Simulation summary

With PBEsol, we obtain for InGaAsSb (R3m) a volume per atom of 28.6 Å³ per atom.

Calculations on Rb₂AuBi (No. 63) with PBEsol yield a volume per atom of 38.2 Å³ per atom.

With OFR2, we obtain for NaMoCl₆ (No. 148) a volume per atom of 23.9 Å³ per atom.

With SevenNet-0 (machine-learned potential), we obtain for Cu₂InAuSn₂ (No. 115) a volume per atom of 21.0 Å³ per atom.

Calculations on Sr₃PBr₃ (No. 221) with PBEsol yield a volume per atom of 32.9 Å³ per atom.

With PBEsol, we obtain for HfZr2Ti6CN2 (Cm) a volume per atom of 14.9 Å³ per atom.

With PBEsol, we obtain for SnTiO3 (P21/m) a volume per atom of 14.1 Å³ per atom.

Calculations on LiIrS₂ (No. 164) with PBEsol yield a volume per atom of 15.6 Å³ per atom.

Calculations on MgGeO₃ (No. 12) with rigid-ion Morse (force field) yield a volume per atom of 11.1 Å³ per atom. Experiment gives MgGeO3 (C2/c) a volume of 10.88 Å³/atom (293 K, diffraction).

With r²SCAN+rVV10, we obtain for In₂SnPb (No. 119) (under uniaxial strain of -2% in the [010] direction) a volume per atom of 27.3 Å³ per atom.

With PET-OMat-S (machine-learned potential), we obtain for HfAuGa (No. 187) (remark: doubtful: the cell's symmetry or starting geometry may have kept it from a lower structure) a volume per atom of 18.2 Å³ per atom.

With r2SCAN, we obtain for Y₄CNS₂ (No. 10) a volume per atom of 18.3 Å³ per atom.